- Li2CdGe (Fm-3m, no. 225): PET-MAD-S 1.6 (machine-learned potential) volume 16 Å³ per atom
- KScRu2O6 (Imm2, no. 44): PBEsol (remark: doubtful) volume 11 Å³ per atom
- BaSrTiRuO6 (F-43m): SevenNet-0 (machine-learned potential) volume 13 Å³ per atom
- Ta6MoW4Co (Imm2, no. 44): PET-OMat-S (machine-learned potential) volume 17 Å³ per atom
- NbCr (Pm-3m, no. 221): r2SCAN+rVV10 volume 15 Å³ per atom
- ZrSe (P4/nmm, no. 129): MACE-MPA-0 (machine-learned potential) volume 22 Å³ per atom
- orthorhombic TlO4Cl (Pnma, no. 62): r2SCAN+rVV10 volume 16 Å³ per atom; vs observed: volume = 17.02 Å³/atom (diffraction)
- TiNb3S8 (P-3m1, no. 164): r2SCAN+D3(BJ) volume 19 Å³ per atom
- Sr2RuH6 (Fm-3m, no. 225): PET-OMAD-S (machine-learned potential) volume 12 Å³ per atom; vs observed: volume = 12.19 Å³/atom (diffraction)
- Cu2ZrSTe2 (C2/m, no. 12): MACE-MPA-0 (machine-learned potential) volume 24 Å³ per atom
- Ti3Fe5RuGe3 (Imm2, no. 44): HSE06 volume 12 Å³ per atom
- Fe4Pt4Pd2MnNi5 (P2/m, no. 10): PET-OMat-S (machine-learned potential) volume 13 Å³ per atom